Q: What does DFT-PBEsol give for trigonal ordered Sn0.25Ge0.75Pb2 [P3m1, trigonal] (remark: without LO-TO splitting)?
A: The top zone-centre optical mode is 168 cm⁻¹.

Task: estimate the PET-OMAD-S (machine-learned potential) result for In2Ga5N4As3 [Cm] (remark: without LO-TO splitting).
Answer: top zone-centre optical mode 584 cm⁻¹

Task: estimate the vdW-DF3-opt1 result for CsMg4PAs2 [P4/mmm] (remark: without LO-TO splitting).
Answer: top zone-centre optical mode 319 cm⁻¹

Q: What does DFT-r2SCAN give for Ag2ZnSiSSe3 [Cm] (-0.8% biaxial strain in the (100) plane) (remark: without LO-TO splitting)?
A: The top zone-centre optical mode is 472 cm⁻¹.

Task: estimate the MACE-MPA-0 (machine-learned potential) result for orthorhombic In5 Sn1 [Cmmm, orthorhombic] (remark: doubtful: it relaxed to a cell whose proportions differ from the given one's by over 8%; without LO-TO splitting).
Answer: top zone-centre optical mode 103 cm⁻¹

Task: estimate the PET-OMAD-S (machine-learned potential) result for Ti2ZrMoN4 [P-6m2] (remark: without LO-TO splitting).
Answer: top zone-centre optical mode 568 cm⁻¹

As measured, WS2 (P63/mmc) has a highest zone-centre phonon of 438.3 cm⁻¹ (powder, 300 K, infrared reflectance).
Q: What does PET-OMAD-S+D3(BJ) (machine-learned potential) give for 3R-WS2 [R3m, rhombohedral] (remark: without LO-TO splitting)?
A: The top zone-centre optical mode is 432 cm⁻¹.

Task: estimate the PET-OMAD-S (machine-learned potential) result for monoclinic Hg1 Pb3 Sn2 Te6 [C2/m, monoclinic] (remark: without LO-TO splitting).
Answer: top zone-centre optical mode 112 cm⁻¹

Task: estimate the DFT-HSE06 result for monoclinic Ca1 F6 Te1 [C2/m, monoclinic] (remark: without LO-TO splitting).
Answer: top zone-centre optical mode 580 cm⁻¹

Q: What does DFT-r2SCAN give for Nb3Ge5As [C2] (remark: without LO-TO splitting)?
A: The top zone-centre optical mode is 261 cm⁻¹.

Q: What does DFT-PBEsol give for Ta2C [P-31m] (remark: without LO-TO splitting)?
A: The top zone-centre optical mode is 698 cm⁻¹.

Task: estimate the DFT-r2SCAN result for rhombohedral Cd2 Mg1 O6 W1 [R3, rhombohedral] (remark: without LO-TO splitting).
Answer: top zone-centre optical mode 818 cm⁻¹